PBEsol gives the (0001) surface plane of Nb2WMo2 intermetallic [R-3m] (4.6 Å film) an average DOS within approximately ±0.2 eV of the Fermi level of 1.195 states/eV per atom. As measured, Fe3Si (Fm-3m) has a volume of 11.34 Å³/atom (diffraction). PBE predicts that gupeiite (triiron silicide) has an average volume per atom of 11.0 Å3/atom. PBEsol gives the In2PSb(11-20) surface [R3m] (8.8 Å film) an E_vac − E_VBM of 4.87 eV. PBEsol predicts that the SnSi2CGe2(100) surface [Imm2] (3.8 Å film) has a CBM depth below vacuum of 4.05 eV. PBE predicts that Ti2ZrSSe5 [P3m1] has an average DOS within approximately ±0.4 eV of the Fermi level of 0.267 states/eV per atom. HSE06@PBE gives the SnGeO4(010) surface [Cmmm] (6.6 Å film) a CBM depth below vacuum of 6.18 eV. PBEsol gives Bi_Hf (site 3 of 3) in HfTiN2 (hafnium titanium nitride) [C2] (16.7% Bi) an a-axis length of 5.415 angstrom, a unit cell dimension b of 9.373 angstrom, a c-axis lattice parameter of 5.434 angstrom, an average bond length at the dopant site (6 nearest neighbors) of 2.348 angstrom and a relative change in volume per atom of 3.647 %. PBE predicts that Pd_Pt (next to 3 Co, 3 Ir and 6 Pt) in IrCo2Pt3 intermetallic [P-3m1] (8.33% Pd) has an average DOS within approximately ±0.4 eV of the Fermi level of 1.206 states/eV per atom, an electron spin polarization in an energy window around EF of -34.49 %, a net spin magnetization integrated over the cell of 17.19 μB and a largest on-site spin moment of 1.876 μB. As measured, CoFe (Pm-3m) has an ordered moment of 2.9 μB (for Fe). r2SCAN gives CoFe intermetallic [Cmmm] an average DOS within approximately ±0.2 eV of the Fermi level of 0.511 states/eV per atom, a Fermi velocity averaged over the Fermi surface of 5.631 10⁵ m/s, an electron spin polarization in an energy window around EF of -49.81 % and a largest on-site spin moment of 2.780 μB. PBEsol predicts that neutral V_Al in C15 CaAl2 (24-atom cell, Al-rich) has an E_form of 1.52 eV. PBE gives P_Se in Li3LaCSe [Cm] (1 in 4) an a-axis length of 6.992 angstrom, a unit cell dimension b of 4.035 angstrom, a c-axis lattice parameter of 6.736 angstrom, an average bond length at the dopant site (7 nearest neighbors) of 2.555 angstrom and a relative change in volume per atom of -1.059 %. r2SCAN predicts that AlInP2 [P-4m2] has an average volume per atom of 22.9 Å3/atom. PBE0@PBE gives the Pb2SSe(11-20) surface [R-3m] (8.5 Å film) a CBM depth below vacuum of 2.98 eV. In experiments on MgF2 (P42/mnm), the formation enthalpy is -1124.2 kJ/mol (298 K). PBE predicts that rutile MgF2 [P42/mnm] has a ΔHf of -3.55 eV atom⁻¹. optB88-vdW predicts that La4InSnGe4 (lanthanum indium tin germanide) [P4/m] has an average DOS within approximately ±0.4 eV of the Fermi level of 0.443 states/eV per atom. PBEsol predicts that CuNbO3 (copper niobium oxide) [R-3c] has a ΔHf of -1.99 eV atom⁻¹. PET-OMat-S (machine-learned potential) gives Be_Ga in CuAu-ordered Ga2AsSb [P-4m2] (1 in 16) a substitution energy of 0.42 eV. PBE gives TiAlC2 (titanium aluminum carbide) [R-3m] a lowest zone-centre optic mode frequency (negative when imaginary) of 208.0 1/cm. PBE gives the (11-20) surface plane of TaNbN2 (tantalum niobium nitride) [P-6m2] (4.4 Å film) a mean nearest-neighbor separation of 2.109 angstrom, a film thickness (nucleus to nucleus) of 2.795 angstrom and a minimum distance between any two atoms of 2.050 angstrom. PET-OMat-S+D3(BJ) (machine-learned potential) gives Sn2GeSi [R3m] an elastic modulus C44 of 28.57 GPa, a Poisson's ratio νH in the Hill approximation of 0.240, a hardness (Vickers, empirical estimate) of 4.842 GPa, a longitudinal sound speed in the polycrystalline material of 4.328 km s⁻¹, a polycrystalline shear wave velocity of 2.530 km s⁻¹ and a Debye characteristic temperature from elastic data of 275.0 K. r2SCAN gives the (10-10) surface plane of Ru (ruthenium) (14.0 Å film) an average DOS within approximately ±0.2 eV of the Fermi level of 1.203 states/eV per atom. PBEsol predicts that Ni substituting for Si in WGeSi [P4/nmm] (1 in 8) has an average DOS within approximately ±0.4 eV of the Fermi level of 0.353 states/eV per atom. r2SCAN predicts that the (101) surface of ZrO2 [P42/nmc] (11.8 Å film) has an E_vac − E_VBM of 7.05 eV. PET-OMat-S (machine-learned potential) predicts that WMoN2 (tungsten molybdenum nitride) [P63/mmc] has an average volume per atom of 10.2 Å3/atom. PBE gives Pb6Sn4SeS3Te6 [C2] (remark: doubtful: it includes the strain energy of another functional's geometry) a ΔHf of -0.37 eV atom⁻¹. PET-OMat-S (machine-learned potential) gives Ni3Sn2Sb2 (nickel tin antimonide) [C2/m] a lowest zone-centre optic mode frequency (negative when imaginary) of 87.91 1/cm. r²SCAN+rVV10 predicts that a 2D form of InGaSSe [P-3m1] (3 layers) (remark: doubtful) has a CBM depth below vacuum of 4.54 eV. PBEsol gives the (010) surface plane of GaAlSb2 (gallium aluminum antimonide) [Pmc21] (22.5 Å film) a surface energy γ of 0.54 J/m2. PBEsol predicts that TaNbAsP [Imm2] has a lowest zone-centre optic mode frequency (negative when imaginary) of 138.0 1/cm. PBEsol gives Ge substituting for Ga in Hf2GaSb3 [P-4m2] (1 in 4) an a-axis length of 3.887 angstrom, a c-axis lattice parameter of 8.560 angstrom, an average bond length at the dopant site (8 nearest neighbors) of 2.852 angstrom and a relative change in volume per atom of 0.110 %. PBE+D3 gives Sn substituting for Sb (next to 2 Al and 2 Ga) in Ga3AlSb4 [Pmm2] (1 in 16) (remark: doubtful: it includes the strain energy of another functional's geometry) a substitution energy of 0.72 eV. PBEsol predicts that Cl_N (site 1 of 3) in Hf3Zr2N5 (hafnium zirconium nitride) [R-3m] (20% Cl) has an average DOS within approximately ±0.4 eV of the Fermi level of 0.398 states/eV per atom.